formula  space group  system  method  remark  result  expt.
tetragonal HgBeS2  I-42d, no. 122  -  the study of doping limits (r²SCAN, against HSE06's band edges)  -  n-type doping limit below the conduction-band bottom 0.50 eV; p-type doping limit above the valence-band top 0.06 eV; higher doping limit 0.50 eV  -
tetragonal AgMg2AlS4  I-42m, no. 121  (101) facet  r2SCAN meta-GGA  may be polar  surface energy 0.89 J/m²  -
cubic perovskite KPaO3  -  -  HSE06 hybrid DFT  -  calculated band gap 5.02 eV  -
tetragonal SmZn2Ga2  I4/mmm, no. 139  -  r2SCAN meta-GGA  -  shear modulus 56 GPa; Young's modulus 139 GPa  -
triclinic Ni3Pt2  P-1, no. 2  -  r2SCAN meta-GGA  -  largest atomic moment 0.95 μB; magnetisation 0.59 T; size of the spin polarisation at Fermi level 66 %; lead of parallel spins over the best other order 29 meV per magnetic atom  -
orthorhombic strontium disilicide (SrSi2)  Pnma, no. 62  (001) facet  r²SCAN+rVV10  -  surface energy 0.66 J/m²  -
NaCuS2  P21/c  -  DD-r²SCANH with spin-orbit coupling  -  calculated band gap 2.05 eV  -
trigonal NiAs2O6  P-31m, no. 162  -  r2SCAN meta-GGA  -  net moment 0.00 μB per atom  -
orthorhombic Nd3FeO6  Cmc21, no. 36  -  HSE06 hybrid DFT  4f levels left out  calculated least direct gap 4.74 eV  -
Mg8Hg8Zn16TeSe31  Cm  -  HSEsol  -  net moment 0.00 μB per atom  -
cubic ordered Mg0.75Hg0.25Te  P-43m, no. 215  -  r2SCAN meta-GGA  -  bulk modulus 38 GPa  -
HoMoO4Br  C2/m  (001) surface  r²SCAN+rVV10  4f levels left out  semilocal electron affinity 5.35 eV; semilocal ionisation energy 7.16 eV  -
MgCd2Te2S  Imm2  (100) surface  r²SCAN+rVV10  -  ionization potential 5.82 eV  -
monoclinic antimony tritelluride (Sb2Te3)  C2/m, no. 12  -  r²SCAN+rVV10  -  shear modulus 10 GPa; Young's modulus 27 GPa  Sb2Te3 (R-3m): shear modulus = 18 GPa (polycrystal, 300 K, resonant ultrasound), Young's modulus = 45 GPa (polycrystal, 300 K, resonant ultrasound)
Co2ZrAl  Fm-3m  -  r2SCAN meta-GGA  -  shear modulus 98 GPa; Young's modulus 242 GPa  -
monoclinic ordered CdSnSb1.5P0.5  C2, no. 5  -  r²SCAN+rVV10  -  volume 31.8 Å³ per atom  -
monoclinic GaTaO3  C2/m, no. 12  -  r2SCAN meta-GGA  -  net moment 0.00 μB per atom  -
monoclinic Bi3InS6  P21/m, no. 11  -  r²SCAN+rVV10  -  energy of formation -0.52 eV per atom  -
tetragonal ThMn4Al8  I4/mmm, no. 139  -  r2SCAN meta-GGA  -  volume 16.0 Å³ per atom  -
double perovskite Ca2LuNbO6  -  (11-1) facet  r2SCAN meta-GGA  -  surface energy 1.29 J/m²  -
triclinic Ca16Cr15MoO48  P-1, no. 2  -  r²SCAN+U  -  energy of formation -2.66 eV per atom  -
BaMg2Ge2  I4/mmm  -  r²SCAN+rVV10  -  energy of formation -0.57 eV per atom  -
MgHgZn2Se4  I-4  -  r²SCAN+rVV10  -  mean surface energy of the equilibrium shape 0.50 J/m²; share of the equilibrium shape on its main form of face 66 %; flatness of the equilibrium shape 1.011; elongation of the equilibrium shape 1; sphericity of the equilibrium shape 0.90; formation energy of a 5 nm particle -0.720 eV per atom  -
tetragonal CuIn2AsS2  I-4m2, no. 119  -  HSE06 hybrid DFT  -  energy of formation -0.51 eV per atom  -